DFT results

Gd2BiO2 [I4/mmm], (001) plane strained biaxially by -1%
functional: CHGNet 0.3.0 (machine-learned potential)
cell volume per atom: 21 Å³ per atom

Ag2ZnSiSSe3 [Cm], (001) plane strained biaxially by -1.2%
functional: PET-OMAD-S (machine-learned potential)
cell volume per atom: 22 Å³ per atom

BaCu4As2 [R-3m], (0001) plane strained biaxially by -1.6%
functional: GGA-PBEsol
cell volume per atom: 17 Å³ per atom
lab value: unstrained BaCu4As2 (R-3m): volume = 18.09 Å³/atom (diffraction)

YPdAu4 [F-43m]
functional: GGA-PBEsol
cell volume per atom: 19 Å³ per atom

Ga7AlTe3Se5 [P3m1], +1.5% biaxial strain in the (0001) plane
functional: rev-vdW-DF2
cell volume per atom: 28 Å³ per atom

MgAl2B6 [P6/mmm]
functional: SCAN
cell volume per atom: 9 Å³ per atom

Ca5P8 [C2/m], (001) plane strained biaxially by -1%
functional: GGA-PBEsol
cell volume per atom: 22 Å³ per atom

C34H24Se2 [C2/c]
functional: HSE06+D3(BJ)
cell volume per atom: 10 Å³ per atom

LaPtGaSi [Cmcm]
functional: r2SCAN meta-GGA
cell volume per atom: 21 Å³ per atom

Gd2NiZn3 [Pmm2], +1.5% uniaxial strain along [010]
functional: GGA-PBEsol
cell volume per atom: 19 Å³ per atom

Cd2Zn3SSe4 [R3m]
functional: GGA-PBEsol
cell volume per atom: 24 Å³ per atom

Mo3Co3Cu [R3m], at 16 gigapascals
functional: r2SCAN meta-GGA
remark: doubtful
cell volume per atom: 12 Å³ per atom

Hg3SnPb2As3Sb3 [Cm]
functional: PET-MAD-S 1.6 (machine-learned potential)
cell volume per atom: 32 Å³ per atom

TiHg [P4/nmm]
functional: GGA-PBEsol
cell volume per atom: 18 Å³ per atom
lab value: TiHg (P4/mmm): volume = 18.29 Å³/atom (diffraction)

YInN2 [C2/m]
functional: GGA-PBEsol
cell volume per atom: 13 Å³ per atom

ZrSiC2 [P-4m2]
functional: GGA-PBEsol
cell volume per atom: 13 Å³ per atom

MnFeAu4Zn2 [P4/mmm]
functional: GGA-PBEsol
cell volume per atom: 15 Å³ per atom

Hg3ZnS4 [Amm2]
functional: Stillinger-Weber (force field)
cell volume per atom: 24 Å³ per atom

ZrHfCu [P4/mmm]
functional: r2SCAN meta-GGA
cell volume per atom: 19 Å³ per atom

NiAg [Pmma], without spin polarization
functional: GGA-PBEsol
cell volume per atom: 13 Å³ per atom

Ni2PdSn2 [P3m1]
functional: r2SCAN meta-GGA
cell volume per atom: 16 Å³ per atom

TiCoNiZn [F-43m]
functional: GGA-PBEsol
cell volume per atom: 12 Å³ per atom

YWO4 [I4_1/a], at 12 gigapascals
functional: GGA-PBEsol
cell volume per atom: 11 Å³ per atom

carbon diselenide (CSe2) [P4_2/mnm], at 1.5 gigapascals
functional: r²SCAN+D3(BJ)
cell volume per atom: 26 Å³ per atom